Compound  Symmetry  Case  Functional  Calculated bandgap energy [eV]  experimental value
Cs2K2CdP2  R-3m  -  HSE06  1.4  -
GeSbTe₂I  P3̄m1  start: r²SCAN  GW (G0W0@r2SCAN)  1.1  -
SrPt₃P  I4mm  -  r2SCAN  0.0  SrPt3P (P4/nmm): band gap 0 eV (a metal, no gap)
Cs₂TlI₃  P3̄m1  -  HSE06  3.8  -
ordered Ga₀.₅Al₀.₅Br₂  Pnna  -  HSE06  4.7  -
TlCuZnS₂  I4̄m2  -  HSE06  1.8  -
SrAg₂Sn₂Te₄  R3̄m  -  HSE06  1.2  -
Cd3AsI3  Pm  -  r2SCAN+rVV10  1.4  -
Pt₂Al₃Si  Pn3̄m  -  r2SCAN  0.0  -
BaAg₂SiTe₄  I222  -  HSE06  0.2  -
Pb₂TeO₅  C2/c  -  HSE06  3.5  -
InPS4  Pc  -  HSE06  3.3  InPS4 (I-4): band gap 3.44 eV
Ta2H7SiAs3O18  Pc  -  GW (G0W0@r2SCAN)  6.6  -
ZrI₂Cl  Cmcm  -  r2SCAN+rVV10  0.0  -
Li4WO5  Cm  -  r2SCAN+U  3.5  Li4WO5 (P-1): optical gap 4.12 eV (powder, absorption onset in UV-Vis diffuse reflectance)
ZnBe₂Br₆  Pmm2  -  HSE06  4.7  -
La₄O₄Se₃  Amm2  -  an optimally tuned hybrid with spin-orbit coupling  2.5  band gap 1.89 eV (diffuse reflectance)
KNa₂Sb  Fm3̄m  -  HSE06  1.4  band gap 1.0 eV (cubic, p-type photocathode)
Bi2CdTiO6  R3  -  HSE06  3.9  -
NaCuTiS₃  Pnma  -  DD-r2SCANH with spin-orbit coupling  0.9  -
RbAuZn  P4/nmm  -  r2SCAN  0.0  -
Ga2Sb2Te5  R3m  -  r2SCAN+rVV10  0.4  -
CsHfIO₆  P2/c  -  HSE06  2.8  -
CsBrClF  Cm  -  HSE06  4.2  -